When tetragonal MgLa2O4 (I4/mmm, #139) (+1.6% equibiaxial strain in (001)) is calculated with DFT-PBEsol (remark: doubtful), the hole mass (harmonic mean over directions) is 1.756 m_e.
When orthorhombic NdOBr (Cmme, #67) is calculated with DFT-PBEsol (remark: doubtful: the gap is so narrow that the bands may be inverted), the hole mass (harmonic mean over directions) is 8.383 m_e.
When orthorhombic ordered Si0.75Ge0.25O2 (Pmmm, #47) (+1.5% uniaxial strain parallel to [100]) is calculated with DFT (r2SCAN), the hole mass (harmonic mean over directions) is 1.245 m_e, the energy relative to the unstrained cell is 3.141 meV/atom and the uniaxial stress, positive in tension is 8.467 GPa.
We ran DFT-PBEsol on rhombohedral ordered Mg0.2Zn0.8O (R3m, #160) (-0.5% equibiaxial strain in (0001)) and found that its hole mass (harmonic mean over directions) is 0.552 m_e, its energy relative to the unstrained cell is 0.440 meV/atom and its mean in-plane stress, positive in tension is -1.250 GPa.
When monoclinic SnGeSiO6 (P2, #3) is calculated with LAK (remark: doubtful), the hole mass (harmonic mean over directions) is 2.946 m_e.
We ran DFT-PBE on Sn2GeSiO8 (Cmm2) (+2% biaxial strain in the (001) plane) and found that its hole mass (harmonic mean over directions) is 1.640 m_e, its energy relative to the unstrained cell is 6.877 meV/atom and its mean in-plane stress, positive in tension is 5.253 GPa.
We ran DFT-PBEsol on tetragonal Sr2HfSnO6 (I4/m, #87) (remark: doubtful) and found that its hole mass (harmonic mean over directions) is 2.093 m_e.
We ran DFT-PBEsol on Mg3Zn2O5 (C2/m) (-3% uniaxial strain along [001]) (remark: doubtful) and found that its hole mass (harmonic mean over directions) is 0.949 m_e.
We ran DFT (r2SCAN) on cubic CsPbBr3 (Pm-3m, #221) (lattice parameters set to CsPbI3 values) and found that its hole mass (harmonic mean over directions) is 0.303 m_e. Experiment gives unstrained CsPbBr3 (Pnma) a hole mass of 0.26 m_e (angle-resolved photoelectron spectroscopy).
When rhombohedral Ca3ZnO4 (R-3m, #166) is calculated with LDA (VWN), the hole mass (harmonic mean over directions) is 0.898 m_e.
We ran DFT-PBEsol on SrAl2HfO6 (Imm2) (remark: doubtful) and found that its hole mass (harmonic mean over directions) is 1.176 m_e.
When trigonal Cd3Pb3S5Se (P3m1, #156) is calculated with DFT (r2SCAN), the hole mass (harmonic mean over directions) is 1.333 m_e.
When tetragonal Rb2HgF4 (I4/mmm, #139) (at 2 GPa) is calculated with AM05, the hole mass (harmonic mean over directions) is 0.809 m_e.
We ran DFT-PBEsol on orthorhombic ordered Ga0.5Al0.5N (Pmc21, #26) and found that its hole mass (harmonic mean over directions) is 0.605 m_e.
We ran DFT-PBE on alpha-CaAlF5 (+1.5% shear, axes [001] and [010]) (remark: doubtful) and found that its hole mass (harmonic mean over directions) is 5.138 m_e.
We ran DFT-PBEsol on tetragonal Ba2MgCl4I2 (I4/mmm, #139) (at 1 GPa) and found that its hole mass (harmonic mean over directions) is 1.176 m_e.
We ran optB88-vdW on tetragonal BaSr2Hf3O9 (P4/mmm, #123) (remark: doubtful) and found that its hole mass (harmonic mean over directions) is 1.289 m_e.
When HfSn3O8 (P-42m) is calculated with optB88-vdW (remark: doubtful), the hole mass (harmonic mean over directions) is 1.369 m_e.
We ran DFT-PBE on hexagonal RbCa4AsO3 (P-6m2, #187) and found that its hole mass (harmonic mean over directions) is 2.092 m_e.
We ran mBJ on monoclinic Pb2OF5 (C2/m, #12) and found that its hole mass (harmonic mean over directions) is 1.601 m_e.
When tetragonal Ba3HfSn2O9 (P4/mmm, #123) is calculated with DFT (r2SCAN), the hole mass (harmonic mean over directions) is 1.808 m_e.
When tetragonal ScSi2NbO8 (I-4m2, #119) is calculated with DFT (r2SCAN), the hole mass (harmonic mean over directions) is 2.442 m_e.
When tetragonal ordered Sr0.5Ca0.5TiO3 (P4/mmm, #123) (lattice parameters set to BaCaTi2O6 values) is calculated with DFT-PBE (remark: doubtful), the hole mass (harmonic mean over directions) is 1.209 m_e.
When a two-dimensional (2D) nanosheet of Bi2SeTe2 is calculated with LDA (VWN), the hole mass (harmonic mean over directions) is 0.719 m_e.
When hexagonal SiO2 (P6322, #182) (+0.75% equibiaxial strain in (11-20)) is calculated with PBE+D3 (remark: doubtful), the hole mass (harmonic mean over directions) is 1.737 m_e.
When monoclinic VOF3 (P21/c, #14) (-0.75% equibiaxial strain in (010)) is calculated with PBE+D3(BJ) (remark: doubtful), the hole mass (harmonic mean over directions) is 6.401 m_e.
We ran DFT (r2SCAN) on tetragonal ordered TiPtSi0.5Ge0.5 (P-4m2, #115) and found that its hole mass (harmonic mean over directions) is 0.655 m_e, its shear modulus (Hill average) is 72.35 GPa, its Young's modulus (Hill average) is 190.6 GPa, its elastic constant C11 is 283.9 GPa and its elastic constant C12 is 95.35 GPa.
When monoclinic YGa3Al2N6 (Cm, #8) is calculated with rev-vdW-DF2, the hole mass (harmonic mean over directions) is 1.161 m_e.
When rhombohedral ordered Hg0.2Mg0.8S (R3m, #160) is calculated with DFT-PBEsol, the hole mass (harmonic mean over directions) is 0.448 m_e, the shear modulus (Hill average) is 17.34 GPa, the Young's modulus (Hill average) is 47.34 GPa, the elastic constant C11 is 84.27 GPa and the elastic constant C12 is 51.30 GPa.
When trigonal MgZn2S2Se (P3m1, #156) is calculated with mBJ, the hole mass (harmonic mean over directions) is 0.522 m_e.
We ran MS2 on trigonal ordered In0.5Al0.5P (P3m1, #156) and found that its hole mass (harmonic mean over directions) is 0.337 m_e.
When trigonal Cu2ScAlO4 (P-3m1, #164) is calculated with vdW-DF-C09 (remark: doubtful), the hole mass (harmonic mean over directions) is 1.157 m_e.